Calculated properties

According to AM05+SOC, chromium monoselenide (space group P6₃/mmc, hexagonal) (remark: not the ground state) has an electronic density of states near the Fermi level (within about 0.2 eV) of 0.769 states/eV per atom, a maximum site-projected spin moment of 3.191 Bohr magnetons and a magnitude of the largest atomic orbital magnetic moment of 0.005 Bohr magnetons. When it is measured, the ordered moment is 2.9 μB (powder, for Cr, in the basal plane, neutron diffraction).